Calculated properties

rev-vdW-DF2 predicts that HfAg [P4/nmm] has a lattice constant a of 3.416 Å and a lattice constant c of 6.576 Å.

Experiment gives BiSbO4 (C2/c) a volume of 12.86 Å³/atom (293 K, diffraction). BLYP gives kyawthuite (bismuth antimonate) a volume of 15 Å³/atom.

SCAN predicts that Mo2S3 [P21/m] has a spin moment of Mo of 0.09 μB.

Experimentally, Ga2Se3 (Cc) has a band gap of 1.98 eV (β, 300 K, indirect, optical absorption). BEEF-vdW gives monoclinic digallium triselenide a computed band gap of 1.0 eV.

When Cr3Si (Pm-3n) is measured, a = 4.564 Å (A15, X-ray diffraction). AM05 gives trichromium silicide [Pm-3n] a lattice constant a of 4.461 Å.

rVV10 gives B1 calcium telluride an elastic constant C33 of 86.8 GPa, an elastic constant C44 of 18.9 GPa and an elastic constant C66 of 18.9 GPa.

r²SCANh gives α-lithium nitride (using the r²SCAN-relaxed structure) a computed least direct gap of 2.27 eV.

As measured, K2Si2O5 (Cc) has a volume of 15.15 Å³/atom (150 K, diffraction). revTPSS gives K2Si2O5 [Cc] a volume of 16 Å³/atom.